Simulation summary

| crystal | space group | case | theory | remark | result | expt. |
|---|---|---|---|---|---|---|
| TiNbCAs | P4/mmm | - | MACE-MPA-0 (machine-learned potential) | without LO-TO splitting | highest Γ-point phonon frequency 359 cm⁻¹ | - |
| In₂GaN₃ | P3̄m1 | - | DFT-PBEsol | - | length of lattice vector a 3.189 angstrom; c-axis lattice parameter 7.842 angstrom; crystal density 8.206 g/cm³; avg. NN distance r_NN 2.234 angstrom | - |
| villiaumite (sodium fluoride) | - | uniaxial [111] strain of -1% | r2SCAN+D3(BJ) | - | volume per atom 12 Å³ per atom | unstrained NaF (Fm-3m): volume = 12.44 Å³/atom (303 K, diffraction) |
| SrAl2Ga2 | P-3m1 | - | DFT-r2SCAN | - | bulk resistivity × MFP, c direction 21.99 10⁻¹⁶ Ω m² | - |
| lithium antimonide (Li₃Sb) | Fm3̄m | uniaxial [110] strain of +1.6% | DFT-PBE | - | calculated band-gap energy 0.6 eV | unstrained Li3Sb (β, Fm-3m): band gap = 1.25 eV |
| ScTaO4 | I-4m2 | - | DFT-PBEsol | - | harmonic mean of the directional hole effective masses 1.758 m₀; Hill-averaged shear modulus G_H 55.65 GPa; Young's modulus (Voigt–Reuss–Hill average) 151.1 GPa; second-order elastic constant C11 399.3 GPa; second-order elastic constant C12 102.1 GPa | - |
| TiAlN | I4̄m2 | - | r2SCAN+SOC | - | N(E) within ~0.2 eV of E_F 0.599 states/eV per atom | - |
| NiCu₃ | P6̄m2 | - | DFT-PBEsol | - | volume per atom 11 Å³ per atom | - |
| MgZnSe₂ | P3m1 | biaxial ε_∥ = +1%, (0001) plane | PBEsol+D3 | - | conduction-band effective mass 0.13 m₀ | - |
| GaBAsSb | R3m | biaxial ε_∥ = +2.4%, (0001) plane | HSE06@PBE | - | calculated E_g (direct) 1.179 eV | - |
| α′-Ag3In | Pm-3m | at 7.5 GPa | r2SCAN+D3(BJ) | - | calculated band-gap energy 0.0 eV | - |
| zinc-blende AlP | F-43m | - | rSCAN | - | conduction-band effective mass 0.32 m₀ | - |